DFT results

[HSE] Ba2Pb(OH)6 (R-3): calculated band gap = 4.0 eV
[HSE] Rb2SrCaF6 (P21/c): calculated band gap = 8.6 eV
[HSE] K3CeV2O8 (P-3m1): calculated band gap = 2.6 eV
[HSE] NaLa(SO4)2 (P-1): calculated band gap = 7.5 eV
[HSE] Cs1 K1 Na2 S2 (P4mm, no. 99): calculated band gap = 3.4 eV
[r²SCAN] Sc2AlSi (Amm2): calculated band gap = 0.0 eV
[HSE] Cd1 Np1 O6 Ra2 (Fm-3m, no. 225): calculated band gap = 3.7 eV
[HSE] MoTe4Br (P-1): calculated band gap = 1.3 eV
[GW (G0W0@r²SCAN)] pyrochlore Sn2Ta2O7: calculated band gap = 2.6 eV
[HSE] Ga1 P1 S2 Se2 (P1, no. 1): calculated band gap = 2.7 eV
[HSE] Ba8 O18 Pt4 Y3 (Pm-3m, no. 221): calculated band gap = 0.0 eV
[HSE] Ba3 C8 O16 Sr1 (P1, no. 1): calculated band gap = 5.0 eV
[HSE] C14H8Cl2N4 (P21/c): calculated band gap = 3.0 eV
[HSE] Am3 O12 Ti4 Y1 (P1, no. 1): calculated band gap = 0.2 eV
[HSE] Cl6 Cu1 Fr2 Sc1 (Fm-3m, no. 225): calculated band gap = 3.8 eV
[HSE] As2 Br1 La3 O7 (P42/mnm, no. 136): calculated band gap = 4.3 eV
[HSE] C14H8Br2 (C2/c): calculated band gap = 3.6 eV
[HSE] Pt3 Se4 (Fd-3m, no. 227): calculated band gap = 0.0 eV
[HSE] Ce1 K1 S4 Si1 (P21/m, no. 11): calculated band gap = 3.3 eV [expt.: optical gap = 2.68 eV (powder, diffuse reflectance)]
[HSE] Au2 Ru1 Zr1 (P4/mmm, no. 123): calculated band gap = 0.0 eV
[r²SCAN] As1 La1 P1 Ru2 (I4mm, no. 107): calculated band gap = 0.0 eV
[HSE] Ba3 Co1 O9 Pu2 (P-3m1, no. 164) (remark: HSE06's gap comes out well under the semilocal one, so its electrons may have settled in another state): calculated band gap = 0.0 eV
[HSE] Sr3FeRhO6 (R-3c): calculated band gap = 2.7 eV
[HSE] Ba2 Cu1 S5 Sn1 (Cmc21, no. 36): calculated band gap = 0.0 eV